* L10 iron platinum (P4/mmm): MACE-MPA-0 (machine-learned potential) formation energy from the elements -0.23 eV atom⁻¹ [measured: formation enthalpy = -45.9 kJ/mol (give or take 0.02)]
* Ge2PdPt (Pmn21): PBEsol theoretical E_gap 0.00 eV
* GeTe, (11-20) film, about 10 Å thick, with Pb for the outermost Ge: PBE0@PBE (remark: doubtful: the step to a band edge, which was taken from another method's bands, may not hold here) theoretical min. direct gap 1.182 eV
* GeRu (Pm-3m): PET-OMat-S (machine-learned potential) atomic volume 14.0 A^3/atom
* HfZrO4 (P21/m), (010) surface, 5.4 Å film: PBEsol IP 5.84 eV
* Al6As5P (Cm): HSE06@PBE theoretical E_gap 2.14 eV
* ordered In0.75Al0.125Ga0.125Te0.875S0.125 (Cm): MACE-MPA-0 (machine-learned potential) transverse elastic wave velocity in the polycrystal 1.435 km/s, Debye temperature from elastic wave velocities 147.9 K
* BrClCsTl (P4mm): PBE (remark: without LO-TO splitting) highest Γ-point phonon frequency 109 cm-1
* silver(III) oxide (Ag2O3) (Fdd2), (010) surface plane, 6.4 Å slab: PBEsol electron affinity 6.53 eV
* BiBrO4SbY (I4/mmm): MACE-MPA-0+D3(BJ) (machine-learned potential) formation energy from the elements -2.28 eV atom⁻¹
* palladium diarsenide (PdAs2) (I4/mmm): TPSS D(E) averaged from about 0.4 eV below to about 0.4 eV above EF 0.405 states/eV per atom
* ordered TaAs0.5P0.5 (Imm2), (010) surface plane, 8.4 Å slab: LDA surface formation energy 3.04 J/m2
* β-tin silicon, (001) surface plane, 22.4 Å slab: PBE D(E) averaged from about 0.2 eV below to about 0.2 eV above EF 0.373 states/eV per atom
* LiNbS3 (R3c): SevenNet-l3i5 (machine-learned potential) atomic volume 19.6 A^3/atom
* CuAl2-type Ta2Ni (I4/mcm): LDA lattice parameter along the a axis 6.121 angstrom, cell parameter along the c axis 4.771 angstrom, density ρ 15.63 g/cc, mean NN distance 2.525 angstrom, shortest interatomic contact 2.385 angstrom [measured: a = 6.216, c = 4.872 Å (diffraction)]
* ordered BaZr0.5Ti0.5O3 (Fm-3m): SevenNet-0 (machine-learned potential) atomic volume 14.2 A^3/atom
* Sb2SeTe2 (R-3m), two-dimensional crystal, 1 monolayer: PBE+D3(BJ) cleavage energy 0.46 J/m2
* rutile tin dioxide: rigid-ion Morse (force field) atomic volume 12.0 A^3/atom [measured: volume = 11.92 Å³/atom (diffraction)]
* Al4CuTi (P4/nmm), (100) surface plane, 6.1 Å slab: PBE D(E) averaged from about 0.2 eV below to about 0.2 eV above EF 0.799 states/eV per atom
* As3SbSeTe5 (P1): PW91 theoretical widest gap in the density of states around EF 0.360 eV, theoretical energy gap between occupied and unoccupied states 0.360 eV
* AgCuAl2 (R3m), (11-20) surface, 7.2 Å film: EAM (force field) surface formation energy 1.22 J/m2
* AlInN4ScY (Cm): PET-OMat-S (machine-learned potential) (remark: doubtful: the cell and its end members may not have kept one structure) energy of mixing ΔE_mix (reference states: In2ScAlN4 and Y2ScAlN4, both in space group Cm) 30.86 meV atom⁻¹
* Cu2InGaTe4 (I-4), neutral In interstitial, 32-atom cell: PBEsol theoretical widest gap in the density of states around EF 0.351 eV, theoretical energy gap between occupied and unoccupied states 0.000 eV [measured: Cu2InGaTe4 (alloy, I-42d): band gap = 1.27 eV (film, optical absorption)]
* AgLi2P (P63/mmc): PBEsol lowest optical phonon frequency at Γ (imaginary shown as negative) 33.31 cm-1
* tetragonal SrTiO3 (I4/mcm), neutral Ti vacancy, 40-atom cell, from the pure elements: MACE-MPA-0 (machine-learned potential) defect formation energy 14.45 eV
* α-sodium metavanadate, (001) surface plane, 8.4 Å slab: PBE surface formation energy 0.35 J/m2
* ordered Ta0.5Nb0.5ReSi4 (P-1): LAK (remark: doubtful: it includes the strain energy of another functional's geometry) energy of mixing ΔE_mix (reference states: NbReSi4 and TaReSi4, both in space group C2/m) -0.274 meV atom⁻¹
* ordered RuGe0.5Si0.5 (P4/mmm), (110) surface plane, 4.2 Å slab: rVV10 D(E) averaged from about 0.2 eV below to about 0.2 eV above EF 0.899 states/eV per atom
* ilmenite-type MgGeO3 (R-3), neutral Ge vacancy, 40-atom cell, from the pure elements: MACE-MPA-0 (machine-learned potential) defect formation energy 10.82 eV
* BeTe (F-43m), (110) surface, 11.9 Å film: PBE electron affinity 3.57 eV
* gamma-gallium selenide, neutral Se interstitial (Se_i), 64-atom supercell at +2% equibiaxial strain parallel to (0001), Se-rich growth conditions: LDA (remark: doubtful: it includes the strain energy of another functional's geometry) defect formation energy 0.68 eV
* ordered In0.5Ga0.25Al0.25As0.25P0.75 (Pmm2): PET-OMat-S (machine-learned potential) compression modulus 64 GPa